G0W0 with spin-orbit coupling run on CdZn4Se5 in I-4m2 finished: calculated Eg = 2.31 eV [experimental value: Cd0.2Zn0.8Se (alloy, zincblende, F-43m): band gap = 2.37 eV (film, 300 K, spectroscopic ellipsometry)]
r²SCAN run on Mn2GaAl in Pmmm finished: mean formation energy of a set of vacancies = 1.55 eV
r²SCAN run on Ti1 W3 in Immm finished: DFT-r2SCAN H2O adsorption energy = -0.70 eV, DFT-r2SCAN NH3 adsorption energy = -1.04 eV, adsorption energy of H2O relative to that of NH3 at the r²SCAN level = 0.341 eV
r²SCAN run on Al1 In1 O2 in R-3m, carbon interstitial defect finished: relaxation volume of one C interstitial = 18.8 Å3, Δμ_tot of the cell upon incorporation of a single C atom = 0.00 Bohr magnetons
HSE run on wurtzite cadmium monosulfide finished: calculated Eg^dir = 2.19 eV, calculated band gap including spin-orbit coupling = 2.17 eV [experimental value: band gap = 2.42 eV (bulk), band gap = 2.4 eV (295 K)]
r²SCAN run on Si3 Sr5 in I4/mcm, (1 1 2) surface finished: E_surf = 0.63 J/m^2
r²SCAN run on Ag17 Cu23 in P1, carbon interstitial defect finished: E_bind (single C interstitial) = -2.01 eV, relaxation volume of one C interstitial = 7.8 Å3, Δμ_tot of the cell upon incorporation of a single C atom = 0.00 Bohr magnetons
r²SCAN run on Ba1 O24 Sr7 Ti8 in Pm-3m finished: self-trapped hole level depth = 0.93 eV, self-trapping energy for holes = 0.20 eV
r²SCAN run on Os1 P1 Sc1 in Ima2 finished: mass per unit volume = 9.87 g/cm³, cohesion energy = 6.27 eV per atom, total DOS at the Fermi energy = 0.36 per eV per atom
HSE run on Na2ZnPtO4 in P2/m finished: magnetic moment = 0.00 μ_B/atom
HSE run on Ca3Al3SbSi2O14 in P321 finished: calculated Eg^dir = 6.11 eV
r²SCAN run on Ca1 Zn4 in I4/mmm finished: mass per unit volume = 5.42 g/cm³, energy above the lowest-energy combination of other phases = 26 meV atom⁻¹, cohesion energy = 1.84 eV per atom, total DOS at the Fermi energy = 0.46 per eV per atom
r²SCAN run on V16SbSe15 in Cm finished: magnetic moment = 0.00 μ_B/atom
a fit to the RPA's screening (on r²SCAN's bands) run on kalsilite (KAlSiO4) in P63 finished: screening parameter μ = 1.37 Å⁻¹
r²SCAN run on Fe5GaAl4 in P4/mmm, (110) surface finished: work function = 4.52 eV
r²SCAN run on Zr4BN in Imma, (110) surface finished: E_surf = 1.72 J/m^2